We ran r2SCAN+rVV10 on Sn2SiSe4 (space group P212121) and found that its volume is 28.2 Å³ per atom. We ran r2SCAN+rVV10 on ordered Ba<sub>0.5</sub>Sr<sub>1.5</sub>InO<sub>3</sub>Cl (space group No. 35) and found that its volume is 17.6 Å³ per atom. We ran r²SCAN on Mo<sub>2</sub>Pt (space group No. 12) and found that its volume is 15.4 Å³ per atom. We ran r²SCAN on Rh4Pd2Pt (space group R-3m) and found that its volume is 14.3 Å³ per atom. Measurements on Fe2SiO4 (Pnma) find a volume of 10.98 Å³/atom (diffraction). When Fe2SiO4 (space group Pnma) is calculated with r2SCAN+U, the volume is 11.1 Å³ per atom. When RuP4O11 (space group P-1) is calculated with r2SCAN+rVV10, the volume is 12.7 Å³ per atom. When N<sub>31</sub>Zr<sub>24</sub> (space group No. 146) is calculated with r²SCAN, the volume is 11.3 Å³ per atom. We ran r²SCAN on Hf4Zr9N14 (space group P-3m1) and found that its volume is 12.1 Å³ per atom.